DFT results

C12H4Br4O2 (P2_1/c, no. 14), at p = 2 GPa by r²SCAN0 => calculated band gap 2.09 eV
zirconium titanium platinum silicide ZrTi2Pt3Si3 (P3m1, no. 156), (0001) in-plane biaxial strain of +2% by vdW-DF-C09 => calculated min. direct gap 1.375 eV
brookite TiO2, shear strain of +3.6% between the [001] and [100] directions by optPBE-vdW => average electron effective mass 1.37 m₀; vs observed: unstrained TiO2 (anatase, I41/amd): electron mass = 1 m_e (smallest effective mass, slightly oxygen-deficient)
C14H8Hg2I4S6 (P-1), +0.75% biaxial strain in the (001) plane by rVV10 (remark: doubtful) => orientationally averaged effective hole mass (harmonic average) 1.632 m₀
LaLuAsBi (R3m), +3% biaxial strain in the (0001) plane by DFT-LDA => density of electronic states g(E) within roughly 0.2 eV on either side of the Fermi level 0.158 states/eV per atom, mean Fermi speed 5.096 10⁵ m/s
DyCu2Ga2 (I4/mmm), on the lattice of DyCu2Si2 by r2SCAN meta-GGA (remark: doubtful: the cells may be in different spin or electronic states, so their differences needn't come from the stated change) => density of electronic states g(E) within roughly 0.2 eV on either side of the Fermi level 0.724 states/eV per atom, spin polarization around the Fermi energy -34.67 %
Fe-Co-Pd compound Fe10CoPd (C2/m, no. 12) by HSE06 hybrid DFT => calculated band gap 0.00 eV
palladium arsenide Pd5As (C2/m, no. 12) by DFT (PBEsol) => density of electronic states g(E) within roughly 0.4 eV on either side of the Fermi level 0.680 states/eV per atom
cadmium titanium oxide CdTiO3 (Pmc2_1, no. 26) by DFT (PBEsol) => E_form -2.34 eV per atom; vs observed: CdTiO3 (hexagonal, R-3): formation enthalpy = -1186.6 kJ/mol, or -2.4597 eV/atom (298 K)
V-Ir-Co compound V6IrCo (I4/mmm, no. 139) by DFT (PBEsol) => a-axis length 4.143 Å, c lattice constant 11.80 Å, crystallographic density Dx 9.132 g cm⁻³, average distance from each atom to its closest neighbor 2.527 Å
potassium gold phosphide KAu2P (I-42d, no. 122), (001) in-plane biaxial strain of +0.75% by r2SCAN meta-GGA => V/N 30.9 Å^3/atom
TiVMn2S8 (P-1), P-1 order with 33% unlike pairs by PBEsol+DMFT => largest persistent d-electron local moment in the paramagnet 2.893 μ_B, maximum equal-time d-shell moment 3.169 μ_B
Pt2Au3 (R-3m), at 4 GPa by WC => density of electronic states g(E) within roughly 0.2 eV on either side of the Fermi level 0.456 states/eV per atom
SnMoS4 (Cm) by vdW-DF-cx (remark: doubtful: it includes the strain energy of another functional's geometry) => E_form -0.52 eV per atom
NbS3-I (P-1), -0.8% biaxial strain in the (001) plane by GFN1-xTB (tight binding) => calculated min. direct gap 0.587 eV; vs observed: unstrained NbS3 (type II, P21/m): band gap = 0.38 eV (Peierls gap 2Δ of the charge-density-wave state)
strontium cobalt aluminum oxide Sr2CoAl2O6 (C2/m, no. 12) by DFT (PBEsol) (remark: doubtful) => average electron effective mass 7.15 m₀
Sn2TaSSe5 (P3m1, no. 156) by r²SCAN+D3(BJ) => calculated band gap 0.00 eV
ZrTaCSn (P-3m1, no. 164) by MACE-MPA-0 (machine-learned potential) => V/N 16.9 Å^3/atom
Au-Ag-Zn compound Au3Ag2Zn (Cmmm, no. 65) by r2SCAN meta-GGA (remark: doubtful) => unit cell dimension b 12.52 Å
MoAsF6 (R-3, no. 148) by MACE-MPA-0 (machine-learned potential) (remark: without LO-TO splitting) => highest Γ-point phonon frequency 540 cm-1
BiSF (P6_3mc, no. 186) by r²SCAN+D3(BJ) => E_form -1.39 eV per atom
Ga2SeS (R3m) by PBEsol+D3 => calculated min. direct gap 1.130 eV
Co-Pt-In compound CoPt2In3 (P-3m1, no. 164) by PET-OMat-S (machine-learned potential) (remark: without LO-TO splitting) => highest Γ-point phonon frequency 151 cm-1
Bi4SSe3Te2 (R3m) by r²SCAN0 => calculated band gap 1.86 eV
beryllium mercury zinc sulfide BeHg2Zn2S5 (C222_1, no. 20) by DFT (PBEsol) => calculated band gap 0.78 eV
K4Na2SbBi (P-6m2) by PET-MAD-S 1.6 (machine-learned potential) => V/N 38.8 Å^3/atom
AsS (C2/c), at 4.5 GPa by rev-vdW-DF2 => V/N 20.8 Å^3/atom; vs observed: AsS (C2/c) at ambient pressure: volume = 25.08 Å³/atom (diffraction)
Ta5Si2C7 (R3m, no. 160) by r²SCAN+rVV10 => V/N 12.0 Å^3/atom
AlHf7C2N2 (Pmm2, no. 25), (001) in-plane biaxial strain of +3% by PET-OMAD-S (machine-learned potential) => elastic strain energy 31.94 meV atom⁻¹, average in-plane stress (σxx + σyy)/2 (tensile > 0) 10.81 GPa
Fe2CrCSn (P4/mmm, no. 123), (001) in-plane biaxial strain of -1% by HSE06 hybrid DFT => density of electronic states g(E) within roughly 0.2 eV on either side of the Fermi level 0.268 states/eV per atom, spin polarization around the Fermi energy 15.24 %, largest local spin magnetic moment μ_spin 2.295 μ_B
CrB-type TaB, (001) in-plane biaxial strain of +1% by WC => density of electronic states g(E) within roughly 0.2 eV on either side of the Fermi level 0.219 states/eV per atom, mean Fermi speed 6.512 10⁵ m/s
potassium silver titanium selenide K2Ag2TiSe4 (C222, no. 21) by HSE06 hybrid DFT => a-axis length 6.181 Å, unit cell dimension b 13.55 Å, c lattice constant 6.151 Å, crystallographic density Dx 4.240 g cm⁻³, average distance from each atom to its closest neighbor 2.700 Å